| Compound | Symmetry | Case | Theory | Remark | Result | measured |
|---|---|---|---|---|---|---|
| potassium arsenite | No. 166 | - | rev-vdW-DF2 | - | average electron effective mass 0.37 m_0 | - |
| Sn4S5SeTe2 | Cm | +4.5% biaxial strain in the (010) plane | DFT-PBE | - | strain energy 13.15 meV/atom; average in-plane stress (σ_xx + σ_yy)/2 (tensile > 0) 1.384 GPa | - |
| ordered Hf0.25Zr0.25Ti0.5O2 | No. 12 | under uniaxial strain of -1.5% in the [001] direction | DFT-PBE | - | unit cell dimension a 9.583 Å; unit cell dimension b 6.253 Å; c-axis length 4.680 Å; density 5.844 g/cm^3; average nearest-neighbor distance 1.998 Å; shortest Hf–X distance (X in the first shell) 2.067 Å | - |
| LiNbO3-type magnesium metasilicate | - | - | MACE-MPA-0 (machine-learned potential) | - | modulus of rigidity (Hill average) 133.8 GPa; VRH-averaged elastic modulus E 332.7 GPa; c11 447.0 GPa; c12 151.6 GPa; c13 99.81 GPa; c33 367.6 GPa | MgSiO3 (enstatite, orthorhombic pyroxene): shear modulus 75.7 GPa (298 K, isotropic average); MgSiO3 (phase not stated): Young's modulus 90 GPa (ceramic) |
| EuBi2O4Cl | No. 123 | - | DFT-PBE | - | D(E) averaged from about 0.2 eV below to about 0.2 eV above E_F 0.526 states/eV per atom; spin polarization ratio near the Fermi energy 100 %; largest local spin magnetic moment μ_spin 6.006 μ_B | - |
| ZrHf2C3 | No. 164 | lattice parameters set to ZrTa2C3 values | DFT-PBEsol | - | D(E) averaged from about 0.2 eV below to about 0.2 eV above E_F 0.138 states/eV per atom; direction-averaged Drude plasma frequency 3.445 eV; Drude plasma frequency for light polarized in the basal plane 3.442 eV; intraband plasma frequency ω_p (E ∥ c) 3.452 eV; directionally averaged resistivity–mean free path product 28.25 10⁻¹⁶ Ω m²; (ρλ)_ab 28.17 10⁻¹⁶ Ω m² | - |
| CdZnSSe | P3m1 | - | Stillinger-Weber (force field) | - | atomic volume 23.7 Å³/atom | - |
| TaNbO5 | No. 31 | (001) in-plane biaxial strain of +0.8% | optB88-vdW | - | calculated bandgap 2.12 eV | - |
| zinc-blende AlAs | F-43m | - | DFT (LDA) | - | atomic volume 22.4 Å³/atom | volume 22.67 Å³/atom (diffraction) |
| ordered GaP0.5As0.5 | No. 156 | - | GW (G0W0 from PBE) | - | calculated bandgap 1.56 eV | GaP0.5As0.5 (alloy, F-43m): band gap 2.05 eV |
| WO3 | Pm-3m | +2.4% uniaxial strain along [111] | DFT-PBE | - | calculated E_g (direct) 1.529 eV | unstrained WO3 (P21/c): smallest direct gap 3.5 eV (direct optical gap, photoelectrochemical) |
| zinc-blende CdS | F-43m | -0.5% biaxial strain in the (001) plane | PET-OMat-S (machine-learned potential) | - | strain energy 0.224 meV/atom; average in-plane stress (σ_xx + σ_yy)/2 (tensile > 0) -0.267 GPa | - |
| ordered PbS0.25Se0.25Te0.5 | No. 12 | under uniaxial strain of +0.75% in the [100] direction | DFT (LDA) | doubtful: the gap is so narrow that the bands may be inverted | hole conductivity effective mass (directional harmonic mean) 0.091 m_0 | - |
| InBSb2 | P3m1 | - | PET-OMat-S (machine-learned potential) | - | modulus of rigidity (Hill average) 15.69 GPa; VRH-averaged elastic modulus E 42.48 GPa; c11 61.20 GPa; c12 28.74 GPa; c13 50.94 GPa; c33 92.53 GPa | - |
| Hf2TiVO8 | No. 6 | (010) in-plane biaxial strain of +0.75% | DFT-PBEsol | - | net spin moment 0.08 μB per atom | - |
| hafnium germanate | No. 65 | +5.4% shear, axes [001] and [100] | HSEsol | - | calculated bandgap 3.17 eV | - |
| SnSiO4 | P2 | -3% uniaxial strain along [010] | DFT-PBEsol | - | strain energy 1.402 meV/atom; σ (uniaxial, tension positive) -0.889 GPa | - |
| SrCd2As2 | No. 164 | lattice parameters set to SrCd2Sb2 values | DFT (LDA) | - | lowest optical phonon frequency at Γ (imaginary shown as negative) 55.05 cm-1 | - |
| trigonal tellurium | No. 154 | - | PBE+D3 | without LO-TO splitting | maximum zone-center phonon frequency (no LO-TO splitting) 129 cm-1 | highest zone-centre phonon 142 cm⁻¹ (crystalline tellurium, Raman scattering) |
| NbWTe4 | No. 187 | - | PET-OMAD-S (machine-learned potential) | doubtful: it includes the strain energy of another functional's geometry | formation enthalpy -0.25 eV per atom | - |
| IrCoNi2Si4 | No. 6 | ε_biax = +2.4% in the (001) plane, all other strains zero | DFT-PBEsol | - | average nearest-neighbor distance 2.322 Å; shortest Co–X distance (X in the first shell) 2.325 Å; maximum distance from Co to its first-shell neighbors 2.800 Å | - |
| NiPdCu2In2 | No. 187 | - | DFT-PBE | - | atomic volume 15.8 Å³/atom | - |
| calcium sulfide | No. 225 | lattice parameters set to CaSe values | HSE06@PBE | - | calculated bandgap 3.78 eV | unstrained CaS (cubic, Fm-3m): band gap 4.52 eV (single crystal, indirect, optical absorption) |
| Ga4Al2Sb2PN3 | No. 6 | uniaxial [001] strain of +2.4%, laterally clamped | DFT (LDA) | - | D(E) averaged from about 0.4 eV below to about 0.4 eV above E_F 0.224 states/eV per atom | - |
| ordered In0.5Ga0.5S0.125Se0.875 | No. 156 | under 8 GPa pressure | PBE+D3(BJ) | - | unit cell dimension a 3.709 Å; c-axis length 30.15 Å; density 6.117 g/cm^3; average nearest-neighbor distance 2.477 Å; shortest Se–X distance (X in the first shell) 2.432 Å; maximum distance from Se to its first-shell neighbors 2.568 Å | - |
| W3MoS8 | P-6m2 | - | GFN1-xTB (tight binding) | - | calculated E_g (direct) 1.074 eV | Mo0.25W0.75S2 (alloy, P63/mmc): band gap 2.27 eV (1 layer, 300 K, scanning tunnelling spectroscopy) |
| Ru3IrO8 | Cmmm | +1% biaxial strain in the (010) plane | DFT-PBE | - | calculated bandgap 0.00 eV | - |
| IrO2 | P42/mnm | +2% uniaxial strain along [001] | DFT (LDA) | - | lowest optical phonon frequency at Γ (imaginary shown as negative) 171.3 cm-1 | - |
| Si6C5Ge | Cm | at 4 GPa | DFT-PBE | - | unit cell dimension a 16.88 Å; unit cell dimension b 3.137 Å; c-axis length 5.626 Å; density 3.555 g/cm^3; average nearest-neighbor distance 1.923 Å; shortest Ge–X distance (X in the first shell) 2.213 Å | - |
| KCdI3 | No. 221 | - | DFT (r2SCAN) | without LO-TO splitting | maximum zone-center phonon frequency (no LO-TO splitting) 115 cm-1 | - |
| cesium sulfide | No. 194 | - | revPBE | - | calculated bandgap 2.42 eV | - |
| HfSnS4 | No. 164 | - | rev-vdW-DF2 | - | modulus of rigidity (Hill average) 25.56 GPa; VRH-averaged elastic modulus E 63.24 GPa; c11 136.0 GPa; c12 30.45 GPa; c13 13.45 GPa | - |